DFT results

Crystal  Symmetry  System  Method  Remark  Static dielectric constant ε_0  experiment
Al5In3N8  Pm  -  r²SCAN  -  9.7  -
K2ClBr  C2/m  -  PBEsol  -  5.4  -
PbBiO2Cl  Cmcm  -2% biaxial strain in the (100) plane  PBEsol  -  24.3  -
CuLaOSe  P4/nmm  -1% biaxial strain in the (110) plane  PBEsol  -  19.8  -
wurtzite-derived MgGeN2  -  -  PBE  -  9.5  -
Co2TiZrAs2  P-4m2  -  r²SCAN  -  27.8  -
GaIn2Sc3N6  R3  -  r²SCAN  -  12.6  -
WSeTe  P-6m2  +0.75% biaxial strain in the (0001) plane  PBE+D3(BJ)  doubtful  16.1  -
Zn3MgO4  P3m1  -2% uniaxial strain along [0001]  PBEsol  doubtful  8.7  -
W4SeS7  R3m  -  PBE+D3(BJ)  -  12.0  -
AlScMgO4  R3m  +1% biaxial strain in the (0001) plane  PBE  -  14.2  -
ZnMgO2  Pm  +1.5% shear strain between [001] and [010]  PBEsol  -  7.6  -
HfO2  Pca21  +3% biaxial strain in the (001) plane, other dimensions held  PBEsol  -  27.7  HfO2 (orthorhombic ferroelectric, Pca21): static permittivity = 30 (approximate value, polycrystalline film)
rutile GeO2  P42/mnm  +0.8% uniaxial strain along [100]  PBEsol  -  14.1  unstrained GeO2 (P42/mnm): static permittivity = 14.5 (single crystal, in the basal plane, infrared reflectance)
B4 MgS  -  +1.6% biaxial strain in the (0001) plane, other dimensions held  PBEsol  -  7.0  unstrained MgS (rock salt, Fm-3m): static permittivity = 11
AlN  Fm-3m  +2% biaxial strain in the (111) plane, other dimensions held  PBEsol  -  21.3  unstrained AlN (wurtzite, P63mc): static permittivity = 9.14 (quoted from earlier experiment)
Al2InScN4  P3m1  -  r²SCAN  -  10.6  -
wurtzite ZnS  P63mc  -1% uniaxial strain along [11-20]  PBEsol  -  8.8  unstrained ZnS (sphalerite, F-43m): static permittivity = 7.9 (at radio frequency)
β-GaN  -  -  PBE  -  11.1  static permittivity = 9.4 (zincblende, 300 K)
MoWO6  Amm2  -  PBE  doubtful  118.4  -
GeSiO4  C2221  -  PBE  -  4.8  -
NaMgAs  P4/nmm  -  PBE  doubtful  18.7  -
2H-SnS2  P-3m1  -2.4% uniaxial strain along [1-100]  PBE+D3(BJ)  -  15.0  unstrained SnS2 (P-3m1): static permittivity = 6.2 (along c, infrared reflectivity)
Ge3N4  I-43d  -  PBEsol  -  12.3  Ge3N4 (phase not stated): static permittivity = 6.5 (film)